Simulation summary

## Ta3S2 in I4/mmm, W(Ta) defect (10-fold site), 1 in 15
r2SCAN+D3(BJ) results
lattice constant a: 3.303 Å
lattice constant c: 15.58 Å
mean distance from the doped site to its 10 nearest neighbours: 2.785 Å
change in volume per atom: 0.297 %

## Pt5Cu7 in Cmmm
HSE06 results
density of states within about 0.4 eV of the Fermi level: 0.448 states/eV per atom

## Heusler MnCo2Sn, Ag(Mn) defect, 25% Ag
PBEsol+DMFT results
largest lasting moment of a d shell in the paramagnet: 3.513 μB
largest instantaneous moment of a d shell: 3.670 μB

## GaAl3AsSb3 in P3m1, (11-20) surface, 4.3 Å film
r2SCAN results
electron affinity: 3.75 eV

## AuCu2NiSn2 in C2/m
HSE03 results
calculated band gap: 0.00 eV

## Mn2Fe in C2/m, (100)-oriented surface, 8.6 Å film
MACE-MPA-0 (machine-learned potential) results
surface energy: 2.72 J/m2

## CoAgCu in C2/m, (001)-oriented surface, 13.5 Å film
HSE06 results
work function: 4.03 eV

## Ga3AlP2Sb2 in Amm2, neutral Al vacancy, 32-atom cell, from the pure elements
PBEsol results
formation energy: 2.31 eV

## NaCoF3 in Pnma, (100) surface, 11.2 Å film
PBEsol results
remark: not the ground state
surface energy: 0.52 J/m2

## layered LiMoO2 in R-3m, (10-10)-oriented surface, 5.6 Å film
HSE06 results
calculated band gap: 0.00 eV

## Pd5Cu3 in Cmmm, Au substituting for Cu (next to 2 Cu and 10 Pd), 1 in 12
r2SCAN results
substitution energy: 0.10 eV

## CsCrSe2 in R-3m, V(Se)^{0} defect, 52-atom cell
RS-DDH results
calculated gap between filled and empty levels: 0.392 eV
net spin moment of the cell: 41 μB
largest spin moment on one atom: 3.542 μB

## Ta3WS7Se in Cm, neutral S interstitial, 36-atom cell
rev-vdW-DF2 results
density of states within about 0.4 eV of the Fermi level: 0.494 states/eV per atom

## Cu3AgSn2S4Se2 in P1
r2SCAN results
formation energy: -0.37 eV/atom

## InAl4P5 in I-4, (100)-oriented surface, 8.8 Å film
AM05 results
ionization energy: 5.38 eV

## Ag9Cu3Sn4 in Pm, Pb(Sn) defect (site 4 of 4), 1 in 8
SCAN+rVV10 results
remark: doubtful: it includes the strain energy of another functional's geometry
substitution energy: 0.36 eV

## Cd4HgS4Se in P1, Bi substituting for S (site 4 of 4), 1 in 12
optPBE-vdW results
remark: doubtful: it includes the strain energy of another functional's geometry
substitution energy: 2.30 eV

## LaVOSe2 in C2/m, (010)-oriented surface, 3.9 Å film
HSE06 results
remark: doubtful
electron affinity: 4.08 eV

## alpha-tantalum hemicarbide in P-3m1, S(C) defect, 1 in 9
rev-vdW-DF2 results
density of states within about 0.4 eV of the Fermi level: 0.341 states/eV per atom

## TiSi (titanium monosilicide) in Cmmm, (010)-oriented surface, 6.2 Å film
LDA results
calculated band gap: 0.00 eV
experimental value: bulk TiSi (Pnma): band gap 0 eV (metallic, no gap)

## PdPt4Ag3 in Amm2
PET-OMAD-S (machine-learned potential) results
volume: 15.4 Å³/atom

## Zr2FeAl3 in R-3m, Zr(Fe)^{0} defect, 24-atom cell
r2SCAN results
largest spin moment on one atom: 2.450 μB

## NbFeSe2 in P21/c, sheet, 2 layers
r2SCAN+D3(BJ) results
density of states within about 0.2 eV of the Fermi level: 0.268 states/eV per atom
spin polarisation near the Fermi level: 1.45 %
largest spin moment on one atom: 2.575 μB

## La6SnO12 in R-3
HSE03 results
density of states within about 0.4 eV of the Fermi level: 0.852 states/eV per atom

## Ba5Ta4O15 in P-3m1, Si(O) defect (site 3 of 3), 1 in 15
HSE06 results
remark: doubtful: the moment doesn't fit the electron count, so bands are partly filled on this k-mesh
calculated widest gap near the Fermi level: 1.121 eV
calculated gap between filled and empty levels: 0.000 eV
net spin moment of the cell: 1 μB
largest spin moment on one atom: 0.255 μB
experimental value: undoped Ba5Ta4O15 (P-3m1): band gap 3.98 eV (powder, UV-vis diffuse reflectance)

## Nb4AsP3 in Cm
r2SCAN+D3(BJ)+SOC results
density of states within about 0.4 eV of the Fermi level: 0.241 states/eV per atom

## LaOH in F-43m, (110)-oriented surface, 7.9 Å film
PBEsol results
calculated smallest direct gap: 3.251 eV

## SrMg4Ag2 in P4_2/mnm, (001)-oriented surface, 6.8 Å film
SCAN+rVV10 results
remark: doubtful: it includes the strain energy of another functional's geometry
surface energy: 0.94 J/m2

## CuAsSe in Pnma, V(Cu)^{0} defect, 24-atom cell
r2SCAN results
density of states within about 0.4 eV of the Fermi level: 0.213 states/eV per atom

## Ga4N3As in Pm, V(Ga)^{0} defect (site 7 of 8), 32-atom cell, from the pure elements
r2SCAN+rVV10+SOC results
remark: doubtful: it includes the strain energy of another functional's geometry
formation energy: 1.90 eV

## Sc3As2S, (010) film, about 8 Å thick, with Ga for the outermost Sc
BEEF-vdW results
calculated band gap: 0.00 eV

## MgCdTe2 in R3m, (11-20)-oriented surface, 9.2 Å film
LDA results
ionization energy: 5.69 eV